Simulation summary

When TaCa2Na3O6 [Fddd] is calculated with LDA (remark: doubtful: it includes the strain energy of another functional's geometry), the formation energy from the elements is -2.84 eV per atom.

When PtNi8 [I4/mmm] is calculated with PBEsol, the density of states within about 0.2 eV of the Fermi energy is 1.639 states/eV per atom, the spin polarisation near the Fermi level is -74.77 % and the maximum atom-resolved spin moment is 0.692 μ_B.

When a (11-20)-oriented surface of PdCo2La6 [P-31m] (13.9 Å thin film) is calculated with PBEsol, the E_surf is 0.91 J m-2.

We ran PET-MAD-S 1.6 (machine-learned potential) on Ir2Sc3Mg [P4/mmm] and found that its volume is 19.3 Å³ per atom.

We ran SG4 on Bi_Nb in niobium monosulfide [P-3m1] (sublattice concentration 1/18) and found that its density of states within about 0.4 eV of the Fermi energy is 0.602 states/eV per atom.

When Sc_Y in M'-yttrium tantalate [P2/c] (sublattice concentration 1/4) is calculated with HSE06, the calculated largest eigenvalue gap in the neighborhood of the Fermi level is 5.920 eV and the calculated HOMO-LUMO energy gap ΔEHL is 5.920 eV. As measured, undoped YTaO4 (P2/c) has a band gap of 5.1 eV (powder, absorption edge and luminescence excitation).

We ran r2SCAN on P_i (q = 0) in GaIn7P7Sb [Cm] (pure-element reservoirs, 32-atom supercell) and found that its E_f is 2.53 eV.

We ran PBEsol on a (100)-oriented surface of CsO2Cl [Cmcm] (9.7 Å thin film) and found that its E_surf is 0.19 J m-2.

We ran r2SCAN on the (110) surface of Pd8Zn2Sb [C2/m] (3.9 Å film) (remark: doubtful) and found that its density of states within about 0.2 eV of the Fermi energy is 0.477 states/eV per atom.

When a (001)-oriented surface of GaKH2 [Cmcm] (13.5 Å thin film) is calculated with r2SCAN-L (remark: doubtful: it includes the strain energy of another functional's geometry), the E_surf is 0.59 J m-2.

When a (100)-oriented surface of In3Sc2 [P4/m] (3.5 Å thin film) is calculated with LDA (remark: doubtful: it includes the strain energy of another functional's geometry), the E_surf is 1.25 J m-2.

We ran HSE06 on Zr2SiGeO8 [I-4m2] and found that its C44 is 98.36 GPa, its Poisson's ratio (Voigt–Reuss–Hill average) is 0.306, its longitudinal wave velocity of the polycrystalline aggregate is 8.368 km s⁻¹, its shear sound speed (polycrystalline) is 4.425 km s⁻¹ and its Debye temperature from elastic constants is 656.2 K.

We ran PET-MAD-S 1.6 (machine-learned potential) on AlPdMg3 [Pmmn] and found that its bulk modulus B is 64 GPa.

We ran LDA on the (100) surface of perovskite SrIrO3 [Pnma] (8.4 Å film) (remark: doubtful: the cells may differ in a second way, such as a distortion that only some of them made, so their differences needn't come from the stated change) and found that its vacuum work function is 4.58 eV. Experimentally, SrIrO3 (orthorhombic perovskite, Pnma) has a work function of 5.3 eV (film, XPS secondary electron cut-off).

We ran PET-OMAD-S (machine-learned potential) on Ga6NSbP2As2 [Pm] (remark: doubtful: the cell and its end members may not have kept one structure) and found that its ΔH_mix relative to Ga6NP3As2 (Pm) and Ga6NSb3As2 (Pm) is 16.53 meV/atom.

When a (11-20)-oriented surface of Ni2TiHf [R-3m] (8.3 Å thin film) is calculated with HSEsol, the calculated electronic band gap is 0.00 eV.

When a (110)-oriented surface of Cu3Ni7 [C2/m] (10.1 Å thin film) is calculated with LDA, the calculated electronic band gap is 0.00 eV.

We ran optB88-vdW on P_S (site 2 of 5) in a sheet of Sn4ZrS10 (sublattice concentration 1/20) (remark: doubtful) and found that its ionisation energy is 6.45 eV.

When SnS [Amm2] is calculated with r2SCAN+rVV10, the unit-cell edge length a is 3.912 angstrom, the lattice parameter b is 9.407 angstrom and the length of lattice vector c is 8.351 angstrom.

When Sc_Zr in Sn2ZrO6 [P-31m] (sublattice concentration 1/6) is calculated with EV93, the total spin moment per cell is 1.002 μ_B and the maximum atom-resolved spin moment is 0.059 μ_B.

We ran PBEsol on a (110) film of ZrTiCoPd (about 8 Å thick (on the ordered crystal's own axes), with Fe for the outermost Co) and found that its vacuum work function is 4.01 eV.

When a sheet of MgGa2Te4 [R-3m] (2 layers) is calculated with r2SCAN+D3(BJ), the ionisation energy is 4.65 eV.

When BiSbOS2 [Cmc21] is calculated with mBJ, the strong optical absorption onset E_onset at 10 μm⁻¹ is 2.521 eV, the reflectance R at λ = 589 nm is 31.10 %, the n at 589 nm is 3.516, the extinction coefficient k at 589 nm is 0.138, the n at 193 nm is 1.329 and the extinction coefficient k at 193 nm is 2.106.

When the (100) surface of KMnTe2 [I-4m2] (6.4 Å film) is calculated with vdW-DF-C09, the density of states within about 0.2 eV of the Fermi energy is 0.497 states/eV per atom and the maximum atom-resolved spin moment is 4.439 μ_B.

We ran optB86b-vdW on the (010) surface of CdHgZnSe3 [Cm] (10.5 Å film) and found that its ionisation energy is 5.63 eV.

We ran vdW-DF3-opt2 on a (10-11)-oriented surface of In4CuPd2 [R-3m] (10.9 Å thin film) (remark: doubtful: it includes the strain energy of another functional's geometry) and found that its E_surf is 0.85 J m-2.

We ran PBEsol on NaYTl2Cl6 [R-3] and found that its min. optical phonon freq. at Γ (imag. as negative) is 31.35 cm-1.

We ran PBEsol on V_S (q = 0) (site 5 of 6) in Zn5Cd2S6Se [R3m] (pure-element reservoirs, 42-atom supercell) and found that its E_f is 3.24 eV.

When the (001) surface of FePd3Au [C2/c] (9.0 Å film) is calculated with r2SCAN, the vacuum work function is 4.93 eV.

We ran HSE06 on PdTi2SiGe [Pmc2_1] and found that its volume is 15.1 Å³ per atom.

When Rh_Sn in tin disulfide [I4_1/amd] (sublattice concentration 1/8) is calculated with r2SCAN (remark: doubtful: it includes the strain energy of another functional's geometry), the substitution energy is 0.46 eV.

We ran PET-OMAD-S (machine-learned potential) on a neutral S vacancy (site 5 of 7) in Mg3Pb5S7Se [Cm] (48-atom cell, from the pure elements) and found that its E_f is 3.13 eV.